Calculated properties

C4H11B10ClNO3Re in P1
functional: r²SCAN+rVV10
average volume per atom: 10.7 Å³/atom
observed: volume = 11.08 Å³/atom (110 K, diffraction)

Zn4Mg5 in P63/mcm
functional: r2SCAN meta-GGA
average Bader charge of Mg: 1.49 e
average Bader charge of Zn: -1.86 e

Pt2NiGe4 in R-3m
functional: r2SCAN meta-GGA
bulk modulus: 141 GPa

Cr3CoLi3O8 in R-3m
functional: r²SCAN+U
electron effective mass for density of states calculations: 2.1 m_e
effective DOS Nc (T = 300 K): 7.6e+19 cm⁻³
energy offset of the next same-spin conduction band: 0.16 eV
effective mass of holes: 3.8 m_e
mh* (DOS): 4.6 m_e
Nv at 300 K: 2.5e+20 cm⁻³